DFT results

FeCl2 in C2/m was studied in r2SCAN+U (remark: the magnetic order is undecided), where its magnetization M equals 0.00 Bohr magnetons per atom. As measured, FeCl2 (R-3m) has a saturation moment per atom of 1.467 μB (single crystal, in a saturating field, 4.2 K, saturation magnetisation above the metamagnetic transition).

Within r2SCAN, potassium hexafluoroantimonate in Ccce, orthorhombic is found to have a magnetization M of 0.00 Bohr magnetons per atom.

Within PBE, CaRu6B4 (calcium ruthenium boride) in P-6m2, hexagonal is found to have a magnetization M of 0.00 Bohr magnetons per atom.

Within r2SCAN, Zr2FeCo3 intermetallic in R-3m, rhombohedral is found to have a magnetization M of 0.87 Bohr magnetons per atom.